Simulation summary

crystal; symmetry; case; method; volume [A^3/atom]; lab value
InAl3N4; P3m1; -1% biaxial strain in the (0001) plane; MACE-MPA-0 (machine-learned potential); 12; -
Ga3In2N2As3; #44; -; r²SCAN+D3(BJ); 19; -
In5Ga2PAs6; R3m; -; GFN1-xTB (tight binding); 26; -
Al2YLaO6; #121; -1.6% uniaxial deformation along [100]; SevenNet-0+D3(BJ) (machine-learned potential); 10; -
K2Si2O5; #88; ε_biax = +1% in the (110) plane; PBEsol; 16; unstrained K2Si2O5 (Cc): volume 15.15 Å³/atom (150 K, diffraction)
CdZnSe2; P3m1; -; PBE; 27; -
MnCo2Fe3; #123; -; PBE; 11; -
wurtzite CuH; -; ε_biax = -1% in the (10-10) plane; CHGNet 0.3.0 (machine-learned potential); 8; unstrained CuH (P63mc): volume 8.36 Å³/atom (diffraction)
PtBaSi3; #107; -; r2SCAN; 20; -
cubic SnMg2; -; -; PBE+D3(BJ); 25; volume 25.73 Å³/atom (diffraction)
Zr2SrBaO6; #6; -; MACE-MPA-0 (machine-learned potential); 15; -
Ga3InAs3Sb; #8; +4.5% uniaxial deformation along [001]; LDA; 26; -
Sc2O3; P6/mmm; -; PBE; 15; Sc2O3 (Ia-3): volume 11.89 Å³/atom (296 K, diffraction)
K5AgS3; P-62m; -; PBEsol; 32; -
SnSi4CGe4; #160; external pressure of 9 GPa; PET-OMat-S (machine-learned potential); 19; -
zinc blende BiGa; -; -; PBE; 33; -
Cd3ZnS2Se2; Cmm2; -; r2SCAN; 25; -
TiAgGa2; P4/mmm; -; PBEsol; 16; -
FeTiLa2O6; #148; ε_biax = -1% in the (0001) plane; SevenNet-l3i5 (machine-learned potential); 13; -
Cd3Zn3SSe5; P3m1; -; Stillinger-Weber (force field); 25; -
beta-GaSe; -; -; SevenNet-l3i5+D3(BJ) (machine-learned potential); 25; volume 24.13 Å³/atom (diffraction)
In4PAs2Sb; #25; ε_biax = +1.2% in the (001) plane; GFN1-xTB (tight binding); 29; -
Cu2Te; #225; -; RPBE; 20; -
MoNbGe2Si2; #22; -; r2SCAN; 15; -